When Cs2PtCl6 (Fm-3m) is calculated with mBEEF, the volume is 32 Å³/atom. When it is measured, the volume is 29.35 Å³/atom (diffraction).
We ran r²SCAN+D3(BJ) on As2SSe2 (R-3m) and found that its mean electron effective mass is 0.15 m_e.
When CsRb3Tl2In2Te4 (Pm) is calculated with DFT-PBEsol, the longitudinal speed of sound in a polycrystal is 2.084 km/s, the transverse speed of sound in a polycrystal is 1.067 km/s and the elastic Debye temperature is 103.1 K.
We ran DFT-PBEsol on PbSi3Ge4 (R3m) (-2.25% equibiaxial strain in (0001)) and found that its volume is 23 Å³/atom.
When GaAl3N4 (Amm2) (+2% uniaxial strain along [100]) is calculated with WC, the calculated smallest direct gap is 3.185 eV. As measured, GaAl3N4 (alloy, P63mc) has a band gap of 5.2 eV (film, doped, 295 K, photoluminescence).
When K3RbGe2As4 (Cm) is calculated with MACE-MPA-0+D3(BJ) (machine-learned potential), the volume is 31 Å³/atom.
We ran DFT-HSE06 on KRbMg3GeP4 (P2) (uniaxial strain ε = +1.2% along [001]) and found that its volume is 26 Å³/atom.
When Ge4SF6 (R3) (at 3 gigapascals) is calculated with r²SCAN+D3(BJ), the volume is 16 Å³/atom.
When KRb2BiF6 (R3) is calculated with DFT-PBEsol, the static dielectric constant is 6.
We ran DFT-HSE06 on CsK4CuO2Se (P4/mmm) (uniaxial strain ε = -0.75% along [001]) and found that its calculated band gap is 2.6 eV.
When In2SnBi2 (C2/m) (-1% equibiaxial strain in (100)) is calculated with DFT-r2SCAN, the lowest optical phonon at the zone centre (negative if imaginary) is 15.63 cm⁻¹.
When Hf2MnPd (Fm-3m) is calculated with PET-OMat-S (machine-learned potential), the bulk modulus is 154 GPa.
When NaHfS2 (R-3m) is calculated with DFT-HSE06, the volume is 19 Å³/atom.
When In5SnSb3Te (P1) (-3.6% uniaxial deformation along [010], cell otherwise fixed) is calculated with DFT-r2SCAN (remark: without LO-TO splitting), the highest zone-center phonon frequency is 198 cm-1.
When InGaAlN3 (P6_3mc) is calculated with DFT-PBEsol, the hole mass (harmonic mean over directions) is 0.593 m_e, the shear modulus (Hill average) is 83.09 GPa, the Young's modulus (Hill average) is 214.1 GPa, the elastic constant C11 is 283.7 GPa and the elastic constant C12 is 112.8 GPa.
When ZrFeRhGa (F-43m) (at 6 gigapascals) is calculated with PET-OMAD-S (machine-learned potential), the volume is 14 Å³/atom.
When Ca6Mg2Cu3Ag (I4mm) is calculated with DFT-r2SCAN, the volume is 26 Å³/atom.
We ran r²SCAN+rVV10 on TaVIr2 (I-4m2) and found that its density of states within about 0.2 eV of the Fermi level is 0.741 states/eV per atom and its mean Fermi velocity is 3.582 10⁵ m/s.
When L12 Ni3Fe (Pm-3m) (+2.4% equibiaxial strain in (001)) is calculated with DFT-PBEsol (remark: without LO-TO splitting), the highest zone-center phonon frequency is 283 cm-1.
When NaAlSnTe4 (I-4) is calculated with AM05, the hole mass (harmonic mean over directions) is 1.171 m_e.
When CsLiMgS2 (I-4m2) is calculated with DFT-r2SCAN, the mean electron effective mass is 0.46 m_e.
When Zn2AlBiO6 (R3) (-2% biaxial strain in the (11-20) plane) is calculated with DFT-r2SCAN, the volume is 11 Å³/atom.
We ran DFT-r2SCAN on Nb2CuC (R-3m) and found that its density is 7.816 g/cm³, its mean distance to the nearest neighbour is 2.318 Å, its lattice constant a is 3.129 Å, its lattice constant c is 19.64 Å and its mean distance from the Cu site to its 12 nearest neighbours is 2.933 Å.
We ran PET-MAD-S 1.6 (machine-learned potential) on LaScSe2 (R3m) and found that its shear modulus (Hill average) is 40.17 GPa, its Young's modulus (Hill average) is 102.4 GPa, its elastic constant C11 is 117.3 GPa, its elastic constant C12 is 44.47 GPa, its elastic constant C13 is 59.76 GPa and its elastic constant C33 is 122.3 GPa.
We ran DFT-PBEsol on CaPtN (P4_2/mmc) and found that its elastic constant C33 is 118.3 GPa, its elastic constant C44 is 34.41 GPa, its Poisson's ratio (Hill average) is 0.307, its longitudinal speed of sound in a polycrystal is 4.735 km/s, its transverse speed of sound in a polycrystal is 2.500 km/s and its elastic Debye temperature is 327.4 K.
We ran HSE06+BSE on BeZn3S4 (P-43m) and found that its refractive index at 589 nm with excitons is 2.588.
We ran DFT-PBEsol on TaAs2 (P6_422) and found that its formation energy is -0.2 eV/atom.
When In2SeBr4 (I4/mmm) is calculated with LAK, the formation energy is -0.7 eV/atom.
When CsSrScI6 (P312) is calculated with DFT-PBEsol (remark: without LO-TO splitting), the highest zone-center phonon frequency is 215 cm-1.
When HfIn6 (Fm-3m) is calculated with DFT-PBEsol, the volume is 24 Å³/atom.
We ran DFT-r2SCAN on RbKMgH4 (I4mm) (remark: doubtful) and found that its hole mass (harmonic mean over directions) is 1.560 m_e.
When Rb2PtS2 (Immm) is calculated with DFT (LDA), the volume is 24 Å³/atom. Measurements on it find a volume of 26.33 Å³/atom (diffraction).